Within PBE, B2 CoTi is found to have a volume of 13.3 Å³ per atom.

Within revPBE+D3(BJ)-ATM, GeSiN2O in No. 4 (biaxial ε∥ = +1.5%, (100) plane) is found to have a volume of 13.0 Å³ per atom.

In2GaAlO6 in No. 146 was studied in r2SCAN, where its volume equals 10.6 Å³ per atom.

W2Mo2SeTe7 in Pm was studied in PBE+D3(BJ), where its volume equals 24.1 Å³ per atom.

MgZn4Se3Te2 in No. 160 was studied in PBEsol, where its volume equals 25.4 Å³ per atom.

Experimentally, Cu3Sn (Cmcm) has a volume of 14.29 Å³/atom (293 K, diffraction). Cu3Sn in No. 194 was studied in PBEsol, where its volume equals 13.9 Å³ per atom.

Experimentally, H3Cu2O3Cl (R-3m) has a volume of 10.50 Å³/atom (diffraction). Within PBEsol, H3Cu2O3Cl in No. 166 is found to have a volume of 10.3 Å³ per atom.

Ga4AlBAs6 in No. 8 was studied in MACE-MPA-0 (machine-learned potential), where its volume equals 22.1 Å³ per atom.

When Si (Ia-3) is measured, the volume is 18.26 Å³/atom (diffraction). Within LDA, Si-III is found to have a volume of 17.6 Å³ per atom.

CuPt in No. 123 was studied in SevenNet-l3i5 (machine-learned potential), where its volume equals 13.8 Å³ per atom.

RbLaSn2S6 in No. 123 was studied in PBEsol, where its volume equals 24.6 Å³ per atom.

Within rVV10, ZrPt3S4Se4 in No. 10 is found to have a volume of 21.7 Å³ per atom.